Calculated properties

compound & symmetry & system & functional & average volume per atom [Å³ per atom] & experiment \\
\hline
Hf2OS & P63/mmc & - & DFT (r2SCAN) & 14 & - \\
L12 Ni3Co & Pm-3m, No. 221 & - & MEAM (force field) & 11 & - \\
NaScBi2O6 & R3, No. 146 & - & DFT (r2SCAN) & 14 & - \\
Sr2PtCuAs2 & P-6m2 & - & DFT (PBEsol) & 23 & - \\
yttrium monocarbide & R-3m, No. 166 & - & DFT (PBEsol) & 16 & - \\
Ga4N2PAs & R3m & - & MACE-MPA-0 (machine-learned potential) & 17 & - \\
W2RuPt & P4/mmm & - & MS-B86bl & 15 & - \\
K4InIBr4 & I4/m, No. 87 & - & DFT (PBEsol) & 36 & - \\
delafossite silver gallate & R-3m, No. 166 & (0001)-plane biaxial strain: -1% & LAK & 12 & unstrained AgGaO2 (Pna21): volume = 13.59 Å³/atom (293 K, diffraction) \\
YSc2InN & P4/mmm, No. 123 & under uniaxial strain of +0.75% in the [110] direction & DFT (r2SCAN) & 19 & - \\
cuprite (red copper oxide) & - & under uniaxial strain of +2.25% in the [111] direction & LDA+U & 12 & unstrained Cu2O (Pn-3m): volume = 12.96 Å³/atom (diffraction) \\
SrAu2ZnSn & I-4m2 & - & DFT (r2SCAN) & 23 & - \\
Cd2Mg4SOTe4 & C2, No. 5 & - & SevenNet-0+D3(BJ) (machine-learned potential) & 28 & - \\
Li2YInSeS3 & Pm, No. 6 & - & vdW-DF-cx & 20 & - \\
La6As2SbBi3 & C2/m, No. 12 & at 3 GPa & DFT (r2SCAN) & 33 & - \\
elemental silicon-III & - & at 8 GPa & DFT-LDA & 16 & Si (Ia-3) at ambient pressure: volume = 18.26 Å³/atom (diffraction) \\